[RPBE] C1 Nb3 P2 (space group #164) (remark: doubtful: it includes the strain energy of another functional's geometry): formation enthalpy = -0.5 eV per atom
[DFT-PBE] WC-type molybdenum phosphide: atomic volume = 15 A^3/atom [measured: volume = 14.35 Å³/atom (diffraction)]
[PBE0] wurtzite magnesium sulphide: computed smallest valence-to-conduction band gap at the same k-point = 5.154 eV
[MACE-MPA-0 (machine-learned potential)] CuPt-ordered InGaAs2 (space group R3m) (remark: without LO-TO splitting): highest phonon wavenumber at q = 0 (without LO–TO splitting) = 238 cm-1